DFT results

CrB-type YGe (Cmcm) by AM05 -> density of states within about 0.4 eV of the Fermi level 0.517 states/eV per atom
LaLuO<sub>3</sub> (P2/c), 2/2 SL by HSE06 hybrid DFT -> hole mass (harmonic mean over directions) 1.168 m_e
MoNi3 (P63/mmc) by GGA-PBEsol -> density of states within about 0.4 eV of the Fermi level 1.077 states/eV per atom
YTi<sub>2</sub>Co (P2<sub>1</sub>/m) by optB88-vdW -> theoretical band gap 0.00 eV
zinc-blende GaN by HSE06 hybrid DFT -> theoretical band gap 3.06 eV; vs experimental value: band gap 3.3 eV (zincblende, low temperature)
PtRhIn4 (Pmmn), 2 + 2 superlattice by GGA-PBEsol -> volume 21.2 Å³/atom
ordered HgSn<sub>0.5</sub>Ge<sub>0.5</sub>AsP (C2), 1/1 SL by TPSS -> theoretical band gap 0.00 eV
TaIr3 (P63/mmc) by LAK -> density of states within about 0.4 eV of the Fermi level 0.336 states/eV per atom
CuAgIn<sub>2</sub>Te<sub>4</sub> (Pm), 2/2 SL by r2SCAN meta-GGA -> density 5.840 g/cm³, mean distance to the nearest neighbour 2.696 Å, lattice constant a 9.007 Å, lattice constant b 4.521 Å, lattice constant c 12.73 Å, β of the conventional cell 90.22 °
zinc-blende CdSe (F-43m) by BLYP -> volume 31.6 Å³/atom; vs experimental value: CdSe (P63mc): volume 28.05 Å³/atom (diffraction)
NiMoAs<sub>2</sub> (P6<sub>3</sub>/mmc) by GGA-PBEsol -> density of states within about 0.4 eV of the Fermi level 0.418 states/eV per atom
ordered Hf<sub>2</sub>In<sub>0.5</sub>Ga<sub>0.5</sub>C (P-3m1), 3/3 SL by r2SCAN meta-GGA -> volume 16.8 Å³/atom
Ag2AlGaS4 (P3m1), 2 + 2 superlattice by PET-OMat-S (machine-learned potential) -> volume 19.1 Å³/atom
ordered Hf<sub>0.5</sub>Zr<sub>0.5</sub>NiAuSi<sub>2</sub> (P-4m2), 1/1 SL by DFT-LDA -> density of states within about 0.4 eV of the Fermi level 0.374 states/eV per atom
BaPt2CuAgAu (Pma2), 2 + 2 superlattice by r2SCAN+rVV10 -> density of states within about 0.4 eV of the Fermi level 0.331 states/eV per atom
LiLa<sub>2</sub>AuO<sub>2</sub>S<sub>2</sub> (P-4m2) by vdW-DF2 -> formation energy -2.47 eV/atom
1T-HfSe<sub>2</sub> (P-3m1) by sX-LDA -> theoretical band gap 0.65 eV; vs experimental value: band gap 1.13 eV (1T octahedral layered)
4Hb-TaS2 (P63/mmc) by HSE06+D3(BJ) -> density of states within about 0.4 eV of the Fermi level 0.401 states/eV per atom
SrAlBi<sub>2</sub> (P4/mmm) by r2SCAN+D4 -> formation energy -0.29 eV/atom
SnTe<sub>2</sub> (P6<sub>3</sub>mc) by GGA-PBEsol -> formation energy -0.12 eV/atom
ordered HfZrCSe<sub>0.5</sub>S<sub>0.5</sub> (P3m1), 2/2 SL by GGA-PBEsol -> density of states within about 0.4 eV of the Fermi level 0.199 states/eV per atom
NaScS<sub>2</sub> (P3m1) by HSE06 hybrid DFT -> theoretical band gap 2.67 eV
MgAsP (C222), 2/2 SL by HSE06 hybrid DFT -> bulk modulus 46 GPa
Co<sub>2</sub>Pt (Pnma) by SOGGA -> density of states within about 0.4 eV of the Fermi level 1.116 states/eV per atom, spin polarisation near the Fermi level -51.82 %, largest spin moment on one atom 1.765 μB
ordered Fe<sub>3</sub>Si<sub>0.5</sub>Ge<sub>0.5</sub> (Pm-3), 1/1 SL by r2SCAN meta-GGA -> orbital moment of the most magnetic element 0.062 μB, Poisson's ratio (Hill average) 0.292, longitudinal speed of sound in a polycrystal 6.095 km/s, transverse speed of sound in a polycrystal 3.302 km/s, elastic Debye temperature 478.9 K
ordered Sn<sub>0.5</sub>Ge<sub>0.5</sub>Se<sub>2</sub> (P222<sub>1</sub>), 4/4 SL by HSE06 hybrid DFT -> median energy of the optical transitions 5.561 eV
rutile CuF<sub>2</sub> (P4<sub>2</sub>/mnm) by PET-OMat-S (machine-learned potential) -> volume 11.6 Å³/atom; vs experimental value: CuF2 (P21/c): volume 11.57 Å³/atom (diffraction)
MgZn3Hg2TeSSe4 (#8), 1 + 1 superlattice by PET-OMAD-S (machine-learned potential) -> bulk modulus 53 GPa
Cs<sub>2</sub>AuCuSe<sub>2</sub> (C2/m) by HSE06 hybrid DFT -> mean distance from Se to its 2 nearest neighbours 2.370 Å
TiRhCu4 (F-43m) by PET-OMat-S (machine-learned potential) -> volume 12.9 Å³/atom
HfZrNb4N2 (P4mm), 1 + 1 superlattice by GGA-PBEsol -> volume 14.9 Å³/atom
YTaS<sub>4</sub> (P2/m) by rVV10 -> volume 23.3 Å³/atom